CuNiTe (F-43m), at 15 GPa / TM / average volume per atom 14.6 Å³ per atom
GeBi2Te4 (R-3m) / DFT (LDA) / average volume per atom 30.9 Å³ per atom; vs observed: volume = 29.61 Å³/atom (diffraction)
TlTeS (P1), +0.75% biaxial strain in the (001) plane / r2SCAN+SOC / average volume per atom 31.9 Å³ per atom
AgIrLa2 (P4/mmm) / hybrid DFT (HSE06) / average volume per atom 25.0 Å³ per atom
Zn2SiO4 (I-42d) / PET-OMAD-S (machine-learned potential) / average volume per atom 11.4 Å³ per atom; vs observed: Zn2SiO4 (R-3): volume = 12.52 Å³/atom (diffraction)
VAu3S2Te2 (Cmm2) / mBEEF / average volume per atom 26.7 Å³ per atom
Lu2Mg (P63/mmc) / r2SCAN+SOC / average volume per atom 27.0 Å³ per atom
IrHfLiGe (F-43m) / DFT (LDA) / average volume per atom 14.5 Å³ per atom
AuNi2MnN (P4/mmm) / DFT (r2SCAN) / average volume per atom 11.6 Å³ per atom
AlB4N5 (Imm2) / WC / average volume per atom 6.7 Å³ per atom
YGaTe3 (Cmc21) / r2SCAN+D3(BJ) / average volume per atom 34.0 Å³ per atom
CuZnHf2 (P4/mmm) / WC / average volume per atom 16.9 Å³ per atom
Al4PAs2Sb (R3m) / DFT (LDA) / average volume per atom 23.3 Å³ per atom
IrBa2O4 (I4/mmm), +1% biaxial strain in the (110) plane / hybrid DFT (HSE06) / average volume per atom 15.3 Å³ per atom
AlB2 (P6/mmm), -0.5% uniaxial strain along [0001] / HISS / average volume per atom 8.3 Å³ per atom
NaIn2I3 (Immm) / SCAN+rVV10 / average volume per atom 38.4 Å³ per atom